Simulation summary

1. orthorhombic Ba2 Co3 P3 (Immm): MACE-MPA-0 (machine-learned potential) (remark: without LO-TO splitting) top zone-centre optical mode 537 cm-1
2. rhombohedral Nb6 Ti7 (R-3m): SevenNet-l3i5 (machine-learned potential) polycrystalline shear modulus in the Voigt-Reuss-Hill approximation 16.97 GPa, isotropic Young's modulus in the Voigt–Reuss–Hill (VRH) scheme 48.55 GPa, c11 157.7 GPa, c12 111.8 GPa, c13 94.82 GPa, c33 138.1 GPa
3. monoclinic K2 Mg1 S1 Se3 Zr1 (C2/m), C2/m chemical order, 50% hetero-pairs: PET-OMat-S (machine-learned potential) volume 26 Å³/atom
4. rhombohedral Cd4 Mg1 Te5 (R3m): SevenNet-l3i5+D3(BJ) (machine-learned potential) bulk modulus 39 GPa
5. MgCu2F6 (P-31m): PBEsol+DMFT largest long-lived d-shell local moment in the paramagnetic state 0.961 μ_B, largest instantaneous d-electron local moment 0.981 μ_B
6. monoclinic As2 Ga5 P3 (C2), under biaxial strain of -2% in the (010) plane: r2SCAN meta-GGA calculated E_g 1.5 eV [experiment: unstrained GaAs0.4P0.6 (alloy, F-43m): band gap 2.1 eV (300 K)]
7. Ac2SiBr2 (P-3m1): rev-vdW-DF2 polycrystalline shear modulus in the Voigt-Reuss-Hill approximation 14.50 GPa, isotropic Young's modulus in the Voigt–Reuss–Hill (VRH) scheme 36.45 GPa, c11 63.80 GPa, c12 22.39 GPa, c13 16.89 GPa
8. trigonal Ag1 Cu4 In3 (P3m1): MACE-MPA-0 (machine-learned potential) volume 18 Å³/atom
9. triclinic Au2 Ba1 Se1 Sn1 Te3 (P1): HISS effective mass of electrons 0.35 m0
10. B2 lanthanum phosphide: RPA@r2SCAN heat of formation -1.2 eV/atom [experiment: LaP (NaCl type, Fm-3m): formation enthalpy -72.2 kcal/mol]
11. tetragonal Ag2 Pt5 Zr1 (I4/mmm): r2SCAN meta-GGA average DOS within approximately ±0.2 eV of the Fermi level 0.596 states/eV per atom
12. trigonal Cd3 Hg3 Se5 Te1 (P3m1): DFT (PBEsol) heat of formation -0.4 eV/atom